At the r²SCAN level, AgCuHgSnTe4 in I-4 (at 4 GPa) shows a length of lattice vector a of 6.256 Å, a lattice constant c of 12.17 Å, a density of 6.981 g/cm³, a mean nearest-neighbour (NN) spacing of 2.596 Å, a shortest Ag–X distance (X in the first shell) of 2.707 Å and a largest Ag–ligand distance in the first coordination shell of 2.707 Å.
According to MACE-MPA-0 (machine-learned potential), L12 Ni3Co has a volume per atom of 11.0 Å³/atom.
At the r²SCAN level, C2 Mo1 Nb1 W2 in Pm shows an electronic density of states near the Fermi level (within about 0.2 eV) of 0.392 states/eV per atom, a direction-averaged Drude plasma frequency of 5.682 eV and a bulk resistivity × MFP, directional mean of 10.16 10⁻¹⁶ Ω m².
According to HSE06, cesium germanium iodide in R3m has a calculated smallest valence-to-conduction band gap at the same k-point of 1.492 eV. Experiment gives CsGeI3 (R3m) a band gap of 1.6 eV.
At the PET-OMat-S (machine-learned potential) level, Ti4InSiC2 in P-6m2 shows an E_form of -0.76 eV atom⁻¹.
At the PET-OMat-S (machine-learned potential) level, Al3 Ga1 N3 P1 in Amm2 (5 GPa) shows a volume per atom of 12.6 Å³/atom.
At the HSE06 level, Cu2 O2 Sn1 in C2/c (lattice fixed to that of Cu2PbO2) shows a calculated Eg of 1.73 eV.
At the PBEsol+DMFT level, Au4 Cr1 in C2/m ((001) plane strained biaxially by +4.5%) shows a largest screened d-shell local moment in the paramagnetic phase of 4.402 μB and a maximum equal-time d-shell moment of 4.476 μB.
At the LDA level, Mo1 Nb1 Pd1 in P4/nmm ((001) plane strained biaxially by -1%) shows an electronic density of states near the Fermi level (within about 0.2 eV) of 0.677 states/eV per atom.
At the optB88-vdW level, Fe2Al3 in P-3m1 (remark: not the ground state) shows an electronic density of states near the Fermi level (within about 0.2 eV) of 0.806 states/eV per atom, a degree of spin polarisation around EF of -52.44 % and a largest on-site spin moment of 1.770 μB.
According to PBEsol+SOC, Ca4 Po3 S1 in Pm-3m has an E_form of -1.38 eV atom⁻¹.
According to PET-OMat-S (machine-learned potential), K1 Rb1 Te5 in Cm has a volume per atom of 40.2 Å³/atom.